First-principles data

## As<sub>2</sub>Se<sub>3</sub> in P2<sub>1</sub>/c
HSE06@PBE results
calculated lowest direct band-gap energy E<sub>dir</sub>: 1.827 eV
measured: As2Se3 (phase not stated): smallest direct gap = 2.0 eV (single crystal, 300 K, optical absorption)

## Mo<sub>2</sub>Fe(001) surface in Fmmm, 12.9 Å film
SevenNet-0 (machine-learned potential) results
surface energy: 2.71 J m-2

## orthorhombic tridymite (SiO<sub>2</sub>) in C222<sub>1</sub>, (110)-oriented surface, 13.1 Å film
PBEsol+D3(BJ) results
calculated lowest direct band-gap energy E<sub>dir</sub>: 2.049 eV
measured: bulk SiO2 (P42/mnm): optical gap = 8.75 eV (single crystal, 290 K, optical absorption threshold)

## CoNiSi<sub>4</sub>(110) surface in I4<sub>1</sub>/amd, 3.8 Å film
GGA-PBEsol results
DOS within ~0.2 eV of E<sub>F</sub>: 0.502 states/eV per atom